Calculated properties

Ru2Co in Fm-3m, using the CoCu2 cell parameters by DFT (PBEsol) → mean distance to the nearest neighbour 2.352 Å, mean distance from the Ru site to its 4 nearest neighbours 2.352 Å
CoAg3 in Pmm2, +1.5% uniaxial strain along [100] by EAM (force field) → energy relative to the unstrained cell 1.312 meV/atom, uniaxial stress, positive in tension 1.724 GPa
Ga3P2As in Imm2 by PBEsol+SOC → hole mass (harmonic mean over directions) 0.144 m_e
ordered In0.25Ga0.5Al0.25P in Amm2, (100) biaxial strain, ε = -2% by MACE-MPA-0 (machine-learned potential) → energy relative to the unstrained cell 8.595 meV/atom, mean in-plane stress, positive in tension -3.083 GPa
Cu7Ni in Fm-3m, (001) biaxial strain, ε = +1% by DFT (PBEsol) → computed band gap 0.0 eV
Bi3Se4 in R-3m, uniaxial ε_[11-20] = +1.6%, ε⊥ = 0 by PBE+D3(BJ) → mean distance to the nearest neighbour 2.907 Å, shortest distance from Bi to its first shell of neighbours 2.858 Å, longest distance from Bi to its first shell of neighbours 3.163 Å
alpha-Bi2SeO5 in Aem2, (001) biaxial strain, ε = -0.8% by PBE+D3(BJ) → volume 16 Å³/atom [lab value: unstrained Bi2SeO5 (Aem2): volume 15.91 Å³/atom (293 K, diffraction)]
In3SbP2 in I-4m2, (110) biaxial strain, ε = -1.5% by DFT (PBE) → lowest optical phonon at the zone centre (negative if imaginary) 39.62 cm⁻¹
Al5GaN6 in P3m1 by DFT (PBEsol) → volume 11 Å³/atom
ScGa2AlN4 in P-42m, at 16 GPa by GW (G0W0 from PBE) → computed smallest direct gap 4.573 eV
NiCoMn2P2 in Pmn21, (001) biaxial strain, ε = +3% by DFT (PBEsol) → longest distance from Co to its first shell of neighbours 2.748 Å, strain normal to the (001) plane -2.051 %
In2B2N3Sb in Cm by DFT (PBE) → volume 16 Å³/atom